Computed values

| Compound | Symmetry | Method | Enthalpy of formation [eV per atom] | lab value |
|---|---|---|---|---|
| CeGa₂ | P6/mmm | SevenNet-0 (machine-learned potential) | -0.60 | formation enthalpy -213.3 kJ/mol (high-temperature direct synthesis calorimetry) |